According to r²SCAN, an O atom (bonded to 2 In and 1 Ga; to 2 In, 1 Ga and 1 Zn without the defect; 2.59 Å from the defect) at an O vacancy (charge 0; the missing O was bonded to 2 In, 1 Ga and 1 Zn; nearest metals In at 2.1 Å, Zn at 2.2 Å, In at 2.3 Å, Ga at 2.4 Å and Zn at 3.3 Å) in amorphous InGaZnO4 (remark: not checked against measurements; a learned potential made the glass; with the core hole its sign may differ) has a ΔE$_B$(O 1s, initial state) with respect to the pristine-film O average of 0.46 eV and a change in the atom's initial-state O 1s binding energy on introducing the defect of 0.15 eV.
According to HSE, the N self-interstitial in AlN (lowest-energy configuration for each charge state) (remark: not checked against measurements) has a lowest principal elastic dipole moment at charge -1 and E$_F$ = E$_v$ (positive sign: defect expands the lattice) of 5.2 eV, a P$_2$ (principal elastic dipole components ordered P$_1$ ≤ P$_2$ ≤ P$_3$, positive = expansive), q = -1, E$_F$ = E$_{VBM}$ of 12.9 eV and a most positive principal value of the elastic dipole tensor for charge state -1, Fermi level pinned at the VBM (positive for an expansive defect) of 23.7 eV.
At the LDA level, wurtzite GaN with Be on 6.25% of the cation sites and compensating vacancies on 2.08% of the N sites (stress-free, one quasi-random Ga45Be3N47 cell, single domain) (remark: not checked against measurements) shows a piezoelectric modulus e$_{33}$ of 0.82 C m⁻², a piezoelectric modulus e$_{31}$ of -0.43 C m⁻², a piezoelectric modulus e$_{15}$ of -0.30 C m⁻² and an effective e$_{31}$ of a clamped film of -0.63 C m⁻².
According to PBE0-D3(BJ)//ωB97X-D3(BJ), the gas-phase dissociative ionization e⁻ + AlHCl2 → AlHCl + Cl⁺ + 2 e⁻ (remark: not checked against measurements) has a 0 K thermochemical threshold energy of 17.89 eV.
At the scalar-relativistic r2SCAN level, an isolated pair of neutral In and W atoms (lowest electronic state found, classical scattering by the repulsive part of the potential, In striking W at rest, by laboratory energy) (remark: not checked against measurements) shows a S$_n$ at 162 eV of 423 eV Å², a S$_n$ at 487 eV of 816 eV Å², a S$_n$ at 1625 eV of 1570 eV Å² and a S$_n$ at 4874 eV of 2660 eV Å².
According to PBEsol + transition-state theory with r2SCAN vibrations, orthorhombic Rh$_2$Si (Pnma, no. 62) (Si-rich by 0.2 at.%) (remark: the same calculation in r2SCAN missed its lab check on diffusion in compounds; a lower path may exist) has an E$_a$ of the formula-unit net-transport diffusivity (not tracer) at 300 °C, ∥ a of 2.36 eV, a log10 D$_a$ of whole formula units (D$_a$ in cm²/s, net transport along a, not tracer) at 100 °C of -34.6, a log10 D$_a$ of whole formula units (D$_a$ in cm²/s, net transport along a, not tracer) at 300 °C of -23.5 and a log10 D$_a$ of whole formula units (D$_a$ in cm²/s, net transport along a, not tracer) at 400 °C of -20.4.
According to PW6B95-D3(BJ)//ωB97X-D3(BJ), the product complex of the gas-phase reaction SiCl3(CH2CH2CH3) + Si(O)(OSiH3)3 → SiCl3(CHCH2CH3) + Si(OH)(OSiH3)3 (doublet; second reactant: a molecular model of a non-bridging oxygen, which is an Si-O radical; surface modeled: silica) (remark: not checked against measurements) has a H − H(separated reactants) at 298 K of -129.6 kJ/mol.
According to r2SCAN+rVV10, Pd3 cluster on Ta(110) (best structure from the search, no reaction with the substrate) (remark: this method missed its lab check; this method wrongly makes the bulk metal magnetic) has an E$_f$/atom, referenced to the bulk metal of -1.05 eV.
According to rev-vdW-DF2, the reaction CH2NC(CH3)NC* → CHNC(CH3)NC* + H* on Ni(111) has a d$_{TS}$(C-H), breaking bond of 1.64 angstrom, an absolute value of the transition-state imaginary frequency, frozen slab of 861 cm-1, a Bader charge on the adsorbate in the transition state (net) of -0.80 e and a ZPE correction to E$_a$,fwd of -0.15 eV.
At the transition-state theory on RPBE//r2SCAN+rVV10 level, the reaction GeH4(g) + H* → GeH3* + H2(g) (exchange with a surface group; the molecule's Ge atom gives one of its own H atoms to the leaving group, and takes the surface's) at a surface Si atom on H-covered Si$_{0.75}$Ge$_{0.25}$(001)-2×1, coherently strained to Si (−1.0% in-plane strain) (slab model with a 2.36 nm² lateral cell) (remark: not checked against measurements; a higher saddle may lie on the way; one random arrangement of the alloy; other bonds change too) shows a base-10 logarithm of the per-site rate (s⁻¹, per free site) of barrier crossing from the gas at 1 Torr and 400 °C of -12.3, a base-10 logarithm of the per-site rate (s⁻¹, per free site) of barrier crossing from the gas at 1 Torr and 600 °C of -8.4, a base-10 logarithm of the per-site rate (s⁻¹, per free site) of barrier crossing from the gas at 1 Torr and 800 °C of -5.8 and a base-10 logarithm of the per-site rate (s⁻¹, per free site) of barrier crossing from the gas at 1 Torr and 1000 °C of -4.1.
According to GGA-PBEsol, an adsorbed rhodium cluster of 6 atoms on clean RuAl(110) (minimum-energy piled-up or vertical arrangement) has a minimum intra-cluster Rh-Rh bond length of 2.46 angstrom, a minimum distance to surface Al atoms of 2.39 angstrom, a net atomic charge summed over the cluster, Bader method of -2.28 e, a total Hirshfeld spin moment of the cluster of 0.5 μ_B and an energy to detach the cluster from the support with its shape held frozen (positive if bound) of 16.19 eV.
When Mo2IrB2 (Pnnm) is measured, a = 7.356, b = 9.422, c = 3.231 Å (diffraction, on the paper's own axes). According to r²SCAN, orthorhombic Mo$_2$IrB$_2$ (Pnnm, no. 58) (c < a < b setting) has a lattice parameter a of 7.354 angstrom, a unit cell dimension b of 9.398 angstrom and a lattice constant c of 3.239 angstrom.
According to r²SCAN, an O atom (bonded to 2 In and 1 Ga; 3.00 Å from the defect) at interstitial H (charge -1; as a hydroxyl; nearest metals Ga at 2.4 Å, In at 2.8 Å, In at 3.0 Å, In at 3.1 Å and In at 3.1 Å) in amorphous indium gallium zinc oxide with an atomic ratio of In:Ga:Zn = 10:1:1 (remark: such values missed their lab check; a learned potential made the glass; metals trap two of the electrons, and in HSE06 such forms are almost never as stable as charge +1; includes a lasting rearrangement of the glass) has a C_Q(¹⁷O) of 3.65 MHz and a quadrupolar asymmetry parameter η$_Q$ of 0.64.
According to PBEsol (partly with r2SCAN force constants) + T-matrix and Boltzmann transport, B on Si's site in diamond cubic Si (Fd-3m) (charge -1, no free-carrier scattering, 1e20 defects/cm³) (remark: the same calculation in r2SCAN missed its lab check on dopants that give free carriers) has a mean inverse phonon lifetime at 1 THz from defect-induced force-constant changes alone of 0.0075 ns⁻¹, a mean inverse phonon lifetime at 1.5 THz from defect-induced force-constant changes alone of 0.047 ns⁻¹, a mean inverse phonon lifetime at 2 THz from defect-induced force-constant changes alone of 0.20 ns⁻¹, a mean inverse phonon lifetime at 3 THz from defect-induced force-constant changes alone of 3.9 ns⁻¹, a mean inverse phonon lifetime at 4 THz from defect-induced force-constant changes alone of 32 ns⁻¹ and a mean inverse phonon lifetime at 6 THz from defect-induced force-constant changes alone of 79 ns⁻¹.
According to HSE06 on r2SCAN geometries, an O atom (bonded to 2 In, 1 Ga and 1 Zn; 2.57 Å from the defect) at interstitial H (charge -1; as a hydroxyl; nearest metals Ga at 2.4 Å, Zn at 2.5 Å, Zn at 2.5 Å, Zn at 2.7 Å and Ga at 2.7 Å) in amorphous indium gallium zinc oxide with an atomic ratio of In:Ga:Zn = 1:3:2 (remark: such values missed their lab check; a learned potential made the glass; metals trap two of the electrons, and in HSE06 such forms are almost never as stable as charge +1; includes a lasting rearrangement of the glass) has a C_Q(¹⁷O) of -4.32 MHz.
According to r2SCAN ΔSCF on r2SCAN+rVV10 geometries, a C atom (in a molecule with no bond to the surface; bonded to 3 H and C) of intact adsorbed BuNH2 on α-cristobalite SiO$_2$(101) slab with single (Q3) silanols at a coverage of 4.9 nm⁻² (at a coverage of 0.61/nm²) (remark: not checked against measurements) has a core-level C 1s binding-energy shift (relative to C bonded to 3 H and C in gaseous BuNH2) of -0.30 eV, an initial-state part of the C 1s shift (relative to C bonded to 3 H and C in gaseous BuNH2) of 0.31 eV and a final-state (screening) part of the C 1s shift (relative to C bonded to 3 H and C in gaseous BuNH2) of -0.61 eV.
At the r²SCAN level, an O atom (bonded to 2 Ga and 1 Zn; 3.89 Å from the defect) at interstitial H (charge -1; as H on metal; nearest metals In at 2.0 Å, In at 2.1 Å, In at 2.3 Å, Zn at 2.8 Å and Ga at 3.4 Å) in amorphous indium gallium zinc oxide with an atomic ratio of In:Ga:Zn = 5:1:3 (remark: not checked against measurements; a learned potential made the glass; usually not the lowest form at this charge; without the cell's charged background, about 0.2 eV higher per unit of positive charge; with the core hole its sign may differ) shows a ΔE$_B$(O 1s, initial state) with respect to the pristine-film O average of 0.02 eV and a change in the atom's initial-state O 1s binding energy on introducing the defect of 0.14 eV.
According to HSE06+rVV10 on r2SCAN+rVV10 geometries, lone Mo atom on a substrate-free pristine 1H-WSe$_2$ single layer (remark: not checked against measurements; assumes that the spin changes freely; a lower state that displaces an atom of the sheet isn't counted) has an energy barrier for passing through the monolayer from its lowest-energy site of 1.89 eV.
According to transition-state theory on optB88-vdW//r2SCAN+rVV10, SiHCl3 adsorbed on amorphous Si$_3$N$_4$ surface with 4.3 NH$_2$ nm⁻² and 4.3 NH nm⁻² (1.16 nm² supercell, gas pressure 10 Pa) (remark: not checked against measurements; includes a surface proton's move; one patch of a glass that a learned potential made; the slab has a lower form) has a log₁₀ of the equilibrium fractional surface coverage of the undissociated molecule at 250 °C, reactions excluded of -5.4.
At the HSE level, H at an interstitial site in 3C-SiC (F$\bar{4}$3m, no. 216) (charge state -1) shows a H self-force constant (same in all directions) of 7.4 eV/Å².
At the PBE0-D3(BJ) level, the gas-phase reaction SnH2F2 → SnHF2 + H shows a bond dissociation enthalpy at 298 K of 292.8 kJ/mol and an entropy change of the reaction at 298 K and 1 bar of 123 J/(mol K).
According to CCSD(T)//ωB97X-D3(BJ), Br⁺ fragment ion production via e⁻ + PdOBr → PdO + Br⁺ + 2e⁻ in the gas phase (remark: not checked against measurements) has a 0 K thermochemical threshold energy of 14.30 eV.
According to DD-PBE0 on HSE06 geometries, Y on Al's site in α-Al2O3 (R-3c) (charge +1, spin 1/2, about C1 symmetry, nucleus: O with 4 Al at 1.84 to 1.98 Å, 2.71 Å from the atom with the most spin) has an a$_{iso}$(¹⁷O) of -3.82 MHz, an anisotropic ¹⁷O hyperfine coupling constant b (A∥ = a + 2b) of -4.88 MHz, a ¹⁷O C$_Q$ of 2.28 MHz and a ∫(ρ↑ − ρ↓) dV over the atom's Voronoi cell of 0.025 electrons.
According to GGA-PBEsol, a 3-atom Co cluster on Ti(0001) (lowest flat-lying form) (remark: includes a change of the slab's own moment; the program warned about an electronic state; the slab's magnetism may be an artefact; its magnetic state differs between methods) has a minimum intra-cluster Co-Co bond length of 2.51 angstrom, a minimum distance to surface Ti atoms of 2.18 angstrom, a total Hirshfeld spin moment of the cluster of 0.0 μ_B and an energy to detach the cluster from the support with its shape held frozen (positive if bound) of 13.05 eV.